Fe1 O3 Tm1 in Pnma by PBE+D3 => electronic permittivity 12.9
kesterite Cu2ZnGeSe4 by r2SCAN+D4 => formation energy -0.43 eV per atom
orthorhombic LaGaO3 by rev-vdW-DF2 => formation energy -2.85 eV per atom
Mn3 Sn1 in P63/mmc by HSEsol (remark: in its own antiferromagnetic order) => magnetic moment 0.00 μB per atom
B1 Br3 O7 Pb7 in C2/c by BEEF-vdW (remark: it relaxed far from the starting structure) => volume 23.8 Å³ per atom; vs experiment: volume = 21.17 Å³/atom (293 K, diffraction)
Ge1 Na2 S4 Sr1 in R3c by BEEF-vdW => formation energy -1.25 eV per atom
Sr2CuO2Cl2 in I4/mmm by RPBE (remark: it relaxed far from the starting structure) => volume 22.6 Å³ per atom; vs experiment: volume = 17.63 Å³/atom (diffraction)
F2 S3 Sn1 Sr2 in Pnma by HSE06+D3 => volume 20.1 Å³ per atom; vs experiment: volume = 20.79 Å³/atom (diffraction)
B3 Cs1 Ge1 O7 in Pna21 by DFT-LDA => lattice constant a 9.413 Å, lattice constant b 9.487 Å, lattice constant c 6.955 Å; vs experiment: a = 9.542, b = 9.823, c = 7.009 Å (293 K, diffraction, on the paper's own axes)
Cu1 F1 in F-43m by r2SCAN-L => magnetic moment 0.04 μB per atom
zinc-blende InAs by rVV10 => isotropic shear modulus 23.3 GPa, isotropic Young's modulus 60.1 GPa, isotropic Poisson's ratio 0.290, elastic constant C11 67.6 GPa, elastic constant C12 37.7 GPa, elastic constant C13 37.7 GPa; vs experiment: shear modulus = 31.4 GPa (zincblende, isotropic polycrystal average), Young's modulus = 74 GPa, Poisson's ratio = 0.28 (polycrystal), C11 = 83.3 GPa (single crystal, 300 K), C12 = 45.3 GPa (cubic, 298 K)
Br1 La1 O1 in P4/nmm, structure relaxed at the r²SCAN level by B3LYP (remark: it relaxed far from the starting structure) => computed band gap 5.70 eV; vs experiment: optical gap = 5.35 eV (powder, diffuse reflectance edge)
C1 Cs1 N1 S1 in Pnma by r2SCAN+D3 => volume 25.9 Å³ per atom; vs experiment: volume = 26.31 Å³/atom (diffraction)
C15 ZrFe2 by r2SCAN meta-GGA => cohesive energy 5.21 eV per atom
wurtzite CdS in P63mc by r2SCANh (remark: the highest polar mode's) => TO phonon at Γ 234 cm⁻¹; vs experiment: zone-centre TO phonon = 30 meV, or 242 cm⁻¹ (wurtzite, 4 K)
Cu1 Dy1 Ge1 in P63mc by MS2 => longitudinal speed of sound 4.51 km/s, transverse speed of sound 2.66 km/s, Debye temperature 331 K
Co2 Si1 in Pnma, structure relaxed at the r²SCAN level by RPA (remark: from ferromagnetic hcp Co) => formation energy -0.29 eV per atom; vs experiment: formation enthalpy = -28 kcal/mol (298 K)
1T-TiSe2 in P-3m1 by BEEF-vdW => volume 24.1 Å³ per atom; vs experiment: volume = 21.60 Å³/atom (diffraction)
full-Heusler Ru2VGe by revPBE+D3 => formation energy -0.43 eV per atom
B1 Bi3 O9 Te1 in P63, structure relaxed at the r²SCAN level by r2SCANh => computed least direct gap 4.11 eV
Sn3 Zr5 in P63/mcm by HSE06 hybrid DFT => lattice constant a 8.480 Å, lattice constant c 5.798 Å; vs experiment: a = 8.461, c = 5.777 Å (hexagonal Mn5Si3-type, powder XRD Rietveld refinement)
CaF2 in Fm-3m by r2SCAN meta-GGA => lattice constant a 5.439 Å; vs experiment: a = 5.46 Å (host lattice for dilute Eu2+ doping)
pyrite-type NiSe2 in Pa-3 by revTPSS => longitudinal speed of sound 4.89 km/s, transverse speed of sound 2.60 km/s, Debye temperature 338 K; vs experiment: Debye temperature = 297 K (calorimetric, low-temperature limit)
As1 Se2 Tl1 in P21/c by DFT (PBEsol) => volume 26.3 Å³ per atom; vs experiment: volume = 27.29 Å³/atom (293 K, diffraction)
C14 Laves phase TiCr2 by OFR2 => lattice constant a 4.832 Å, lattice constant c 7.772 Å; vs experiment: a = 4.932, c = 7.961 Å (γ2, hexagonal high-temperature form, X-ray diffraction)
Cs1 Gd1 Te3 Zn1 in Cmcm by PBE0 => volume 37.8 Å³ per atom; vs experiment: volume = 35.98 Å³/atom (153 K, diffraction)
beta-FeSe in P4/nmm by rev-vdW-DF2 => longitudinal speed of sound 3.22 km/s, transverse speed of sound 1.98 km/s, Debye temperature 229 K; vs experiment: Debye temperature = 200 K (roughly, from the speeds of sound, on a single crystal)
scheelite-type BaMoO4, structure relaxed at the r²SCAN level by QSGW => computed band gap 7.74 eV; vs experiment: optical gap = 4.47 eV (scheelite, powder, ball-milled 30 min at 850 rpm, crystallite size 27 nm, UV-Vis absorption)
Al3 H6 K1 O14 S2 in R-3m by optB86b-vdW => elastic constant C33 76.1 GPa, elastic constant C44 47.8 GPa, elastic constant C66 69.9 GPa
D03-ordered Fe3Al by revPBE+D3 => formation energy -0.22 eV per atom; vs experiment: formation enthalpy = -78 kJ/mol, or -0.202 eV/atom (assessed experimental data)
Sm2Ti2O5S2 in I4/mmm by PBE0 (remark: 4f levels left out) => computed band gap 2.71 eV; vs experiment: band gap = 2.13 eV
C15 HfMo2 by PET-MAD (a learned potential that was trained on r2SCAN), at its own relaxed structure and not DFT's => formation energy -0.16 eV per atom; vs experiment: formation enthalpy = -19.2 kJ/mol (powder, high-temperature direct synthesis calorimetry)